Computed values

wurtzite MgO in P6<sub>3</sub>mc, no. 186
functional: r2SCAN+U
volume: 11.8 Å³/atom
experiment: MgO (Fm-3m): volume = 9.31 Å³/atom (296 K, diffraction)

MgMn<sub>4</sub>Ge<sub>3</sub> in P4/nmm, no. 129
functional: r²SCAN
remark: the magnetic order is undecided
largest atomic moment: 4.05 μB
magnetisation: 0.00 T
size of the spin polarisation at Fermi level: 0.00 %
lead of parallel spins over the best other order: -73 meV per magnetic atom

Cu2MgSiS4 in Pmn21
functional: HSE
theoretical least direct gap: 3.07 eV
experiment: band gap = 3.2 eV (orthorhombic)

Hf<sub>3</sub>Ti<sub>4</sub>Fe<sub>16</sub>In in P-43m, no. 215, double counting: fixed, bands: r2scan, kelvin: 600
functional: r2SCAN+DMFT at 600 K with a fixed double counting
magnetic ions' share of the states at the poorer edge of the gap by DMFT, taken as 0 if there is no gap or a wide band sets it: 0.00 %

Ta8Mn7In5 in Pmmm
functional: r²SCAN
volume: 17.1 Å³/atom

BeWN2 in Pnnm
functional: r²SCAN
magnetic moment: 0.00 μB/atom

Zn<sub>4</sub>CO in R3m, no. 160
functional: r²SCAN
theoretical band gap: 0.00 eV

Al<sub>2</sub>Ge<sub>2</sub>TeSe in R3m, no. 160
functional: r2SCAN+rVV10
shear modulus: 22 GPa
Young's modulus: 54 GPa

Cu<sub>15</sub>CoFe<sub>2</sub>Sc<sub>18</sub>O<sub>39</sub> in P-62m, no. 189
functional: r2SCAN+U
formation energy: -2.68 eV/atom

CeAgSe<sub>2</sub> in I4<sub>1</sub>md, no. 109
functional: r²SCAN
magnetic moment: 0.00 μB/atom

CuAl<sub>2</sub>O<sub>4</sub> in Imma, no. 74
functional: r2SCAN+U
magnetic moment: 0.00 μB/atom

KLiS in P4/nmm
functional: r2SCAN+rVV10
bulk modulus: 32 GPa

MnPdGa in P6<sub>3</sub>/mmc, no. 194
functional: r²SCAN
bulk modulus: 130 GPa

Bi2WO7 in I4mm
functional: r2SCAN+rVV10
magnetic moment: 0.00 μB/atom

ZnNi<sub>3</sub>S<sub>4</sub> in R-3m, no. 166
functional: r2SCAN+rVV10
magnetic moment: 0.00 μB/atom

ZrMnBe<sub>2</sub>B<sub>2</sub> in P-3m1, no. 164, (0001) face
functional: r²SCAN
surface energy: 2.43 J/m2

Sr<sub>2</sub>Ca<sub>2</sub>Ru<sub>5</sub>Os<sub>3</sub>As<sub>8</sub> in P2, no. 3
functional: r²SCAN
magnetic moment: 0.00 μB/atom

PdTiS<sub>2</sub> in P4/mmm, no. 123
functional: r2SCAN+rVV10
remark: the magnetic order is undecided
largest atomic moment: 0.39 μB
magnetisation: 0.09 T
size of the spin polarisation at Fermi level: 33 %
lead of parallel spins over the best other order: 3 meV per magnetic atom

NiPd3Au7 in Cm, double counting: fixed, bands: r2scan, kelvin: 600
functional: r2SCAN+DMFT at 600 K with a fixed double counting, paramagnetic
paramagnet's gap by DMFT: 0.0 eV
paramagnet's largest lasting local moment along one axis by DMFT: 0.60 μB
largest instantaneous local moment along one axis by DMFT: 1.00 μB

NiFeAl2S5 in P63/mmc
functional: r2SCAN+rVV10
largest atomic moment: 2.93 μB
magnetisation: 0.00 T
size of the spin polarisation at Fermi level: 0.00 %
lead of parallel spins over the best other order: -57 meV per magnetic atom

AlPS<sub>4</sub> in P-42c, no. 112
functional: diffusion Monte Carlo on cohesion (with LDA's fixed nodes)
cohesive energy by diffusion Monte Carlo: 3.82 eV per atom

LiTiSCl3 in P-31m, carriers: electrons
functional: HSE06 with spin-orbit coupling where it matters, at 300 K
density-of-states mass of the electrons in HSE06: 3.02 mₑ

monoclinic Ga<sub>2</sub>O<sub>3</sub>
functional: r²SCAN
density: 5.93 g/cm³
cohesive energy: 4.93 eV/atom
experiment: density = 5.88 g/cm³ (beta), cohesive energy = 4.9031 eV per atom (β, monoclinic, 0 K)

C14 LuRu<sub>2</sub>
functional: r²SCAN
remark: the magnetic order is undecided
largest atomic moment: 0.12 μB
magnetisation: 0.05 T
size of the spin polarisation at Fermi level: 11 %
lead of parallel spins over the best other order: 1 meV per magnetic atom